Computed values

Crystal; Space group; Case; experimental value; Functional; Remark; Result
ordered Cd0.75Mg0.25S0.75Te0.25; P3m1; at 4 GPa; -; r²SCAN; -; "cell parameter a 4.151 Å; unit-cell parameter c 13.54 Å; crystallographic density D_x 4.811 g cm⁻³; average nearest-neighbour interatomic distance 2.501 Å; mean Mg-site bond distance (CN = 4) 2.449 Å"
ZrWN2; P-6; -; -; r²SCAN; -; "cell parameter a 5.273 Å; unit-cell parameter c 5.863 Å; crystallographic density D_x 10.69 g cm⁻³; average nearest-neighbour interatomic distance 2.102 Å; d_min(W–first shell) 2.007 Å; longest W–neighbour distance in the first coordination sphere 2.156 Å"
Ca2Co2Cu; Immm; spins parallel; -; GGA-PBEsol; -; "cell parameter a 4.277 Å; unit-cell parameter b 4.684 Å; unit-cell parameter c 8.841 Å; crystallographic density D_x 4.905 g cm⁻³; average nearest-neighbour interatomic distance 2.575 Å"
ordered Ta0.5Nb0.5As0.5P0.5; Cm; -; -; r²SCAN; -; "cell parameter a 12.07 Å; unit-cell parameter b 3.387 Å; unit-cell parameter c 6.790 Å; crystallographic density D_x 9.469 g cm⁻³; average nearest-neighbour interatomic distance 2.561 Å; β angle of the conventional unit cell 106.3 °"
ordered Mg0.2Cd0.6Zn0.2S0.6Se0.4; Cm; Cm order with 37% unlike pairs; -; HSE; -; "cell parameter a 13.75 Å; unit-cell parameter b 4.129 Å; unit-cell parameter c 10.15 Å; crystallographic density D_x 4.513 g cm⁻³; average nearest-neighbour interatomic distance 2.478 Å"
CdRhCl6; R-3; -; -; r²SCAN; -; "cell parameter a 6.122 Å; unit-cell parameter c 16.61 Å; crystallographic density D_x 3.954 g cm⁻³; average nearest-neighbour interatomic distance 2.366 Å"
Sr2Cu2O5; Pbam; +2.4% uniaxial strain along [100]; Sr2Cu2O5 (Pbam): a = 5.424, b = 10.837, c = 3.731 Å (powder X-ray diffraction, on the paper's own axes); r²SCAN; -; "cell parameter a 5.610 Å; unit-cell parameter b 10.82 Å; unit-cell parameter c 3.681 Å; crystallographic density D_x 5.684 g cm⁻³; average nearest-neighbour interatomic distance 2.021 Å; d_min(Cu–first shell) 1.848 Å"
PdNiSn4; P4/mmm; -; -; r²SCAN; -; "cell parameter a 4.474 Å; unit-cell parameter c 6.426 Å; crystallographic density D_x 8.262 g cm⁻³; average nearest-neighbour interatomic distance 2.732 Å; d_min(Sn–first shell) 2.721 Å; longest Sn–neighbour distance in the first coordination sphere 3.328 Å"
ordered BaHf0.5Zr0.5F6; C222; +1% biaxial strain in the (100) plane; -; HSE; -; "cell parameter a 7.595 Å; unit-cell parameter b 11.48 Å; unit-cell parameter c 5.591 Å; crystallographic density D_x 5.261 g cm⁻³; average nearest-neighbour interatomic distance 2.153 Å; d_min(Zr–first shell) 2.040 Å"
IrPt2PdSi4; Pm; -; -; r²SCAN; -; "cell parameter a 5.508 Å; unit-cell parameter b 3.564 Å; unit-cell parameter c 6.026 Å; crystallographic density D_x 11.25 g cm⁻³; average nearest-neighbour interatomic distance 2.414 Å; β angle of the conventional unit cell 90.45 °"
CuIn5; P4/mmm; -; -; r²SCAN; -; "cell parameter a 3.202 Å; unit-cell parameter c 13.57 Å; crystallographic density D_x 7.610 g cm⁻³; average nearest-neighbour interatomic distance 3.009 Å; d_min(In–first shell) 2.817 Å; longest In–neighbour distance in the first coordination sphere 3.419 Å"
SrNi2Ga2; I4/mmm; -; -; r²SCAN; -; "cell parameter a 4.157 Å; unit-cell parameter c 10.51 Å; crystallographic density D_x 6.299 g cm⁻³; average nearest-neighbour interatomic distance 2.551 Å; closest interatomic contact involving nickel 2.363 Å"
Sr2HfNiO6; P4/mmm; -0.75% biaxial strain in the (110) plane; -; r²SCAN; -; "cell parameter a 4.011 Å; unit-cell parameter c 7.705 Å; crystallographic density D_x 6.812 g cm⁻³; average nearest-neighbour interatomic distance 2.081 Å; d_min(Sr–first shell) 2.675 Å; longest Sr–neighbour distance in the first coordination sphere 2.891 Å"
dichromium boride; I4/mcm; +2% uniaxial strain along [001]; unstrained Cr2B (CuAl2 type, I4/mcm): a = 5.18, c = 4.316 Å, density 6.53 g/cm³ (theoretical (X-ray) density); r²SCAN; -; "cell parameter a 5.078 Å; unit-cell parameter c 4.322 Å; crystallographic density D_x 6.842 g cm⁻³; average nearest-neighbour interatomic distance 2.175 Å; d_min(B–first shell) 2.161 Å; longest B–neighbour distance in the first coordination sphere 2.182 Å"
Cr3Al2B2; Cmmm; -1% biaxial strain in the (001) plane; -; r²SCAN; not the ground state; "cell parameter a 2.904 Å; unit-cell parameter b 16.95 Å; unit-cell parameter c 2.969 Å; crystallographic density D_x 5.263 g cm⁻³; average nearest-neighbour interatomic distance 2.127 Å; d_min(Al–first shell) 2.241 Å"
La4SnSe3; I4/mmm; -2.25% uniaxial strain along [110]; -; r²SCAN; -; "cell parameter a 6.215 Å; unit-cell parameter c 12.49 Å; crystallographic density D_x 6.276 g cm⁻³; average nearest-neighbour interatomic distance 3.096 Å; d_min(La–first shell) 3.078 Å; longest La–neighbour distance in the first coordination sphere 3.169 Å"
MnPt3; P4/mmm; +2.4% biaxial strain in the (001) plane; -; GGA-PBEsol; -; "cell parameter a 2.805 Å; unit-cell parameter c 7.445 Å; crystallographic density D_x 18.14 g cm⁻³; average nearest-neighbour interatomic distance 2.679 Å; d_min(Pt–first shell) 2.637 Å; longest Pt–neighbour distance in the first coordination sphere 2.807 Å"
UCuSn; P63/mmc; -; -; GGA-PBEsol; -; "cell parameter a 4.844 Å; unit-cell parameter c 5.636 Å; crystallographic density D_x 12.19 g cm⁻³; average nearest-neighbour interatomic distance 2.804 Å; d_min(Cu–first shell) 2.797 Å; longest Cu–neighbour distance in the first coordination sphere 3.132 Å"
C4H11NO2S; Pmn21; -; a = 7.733, b = 6.629, c = 6.587 Å (100 K, diffraction, on the paper's own axes); HSE06+D3; -; "cell parameter a 7.738 Å; unit-cell parameter b 6.558 Å; crystallographic density D_x 1.409 g cm⁻³; average nearest-neighbour interatomic distance 1.155 Å; d_min(H–first shell) 1.018 Å; longest H–neighbour distance in the first coordination sphere 1.091 Å"
C8H6N2O2Te4; P-1; at 2 GPa; -; r2SCAN+D3(BJ); -; "cell parameter a 3.873 Å; unit-cell parameter b 6.694 Å; unit-cell parameter c 11.39 Å; crystallographic density D_x 3.968 g cm⁻³; average nearest-neighbour interatomic distance 1.367 Å; d_min(H–first shell) 1.086 Å"
Pb2Sn3HgTe6; C2/m; -1.6% uniaxial strain along [010]; -; r²SCAN; -; "cell parameter a 19.89 Å; unit-cell parameter b 4.446 Å; unit-cell parameter c 9.022 Å; crystallographic density D_x 7.422 g cm⁻³; average nearest-neighbour interatomic distance 3.139 Å; d_min(Hg–first shell) 3.137 Å"
C2H7N3O2; P-1; at 1 GPa; C2H7N3O2 (P-1): a = 4.345, b = 6.295, c = 8.543 Å (single crystal, 293 K, single-crystal X-ray diffraction, on the paper's own axes); r2SCAN+D3(BJ); doubtful: two programs disagree under rVV10; "cell parameter a 4.179 Å; unit-cell parameter c 8.326 Å"
Ge2Si5C; P3m1; at 6 GPa; -; r²SCAN; -; "cell parameter a 3.618 Å; unit-cell parameter c 12.12 Å; crystallographic density D_x 3.597 g cm⁻³; average nearest-neighbour interatomic distance 2.164 Å; d_min(C–first shell) 1.897 Å; longest C–neighbour distance in the first coordination sphere 1.897 Å"
Ag2SnSSe2; Cmc21; -; -; HSE; -; "cell parameter a 12.78 Å; unit-cell parameter b 7.379 Å; unit-cell parameter c 6.843 Å; crystallographic density D_x 5.397 g cm⁻³; average nearest-neighbour interatomic distance 2.526 Å; d_min(Ag–first shell) 2.609 Å"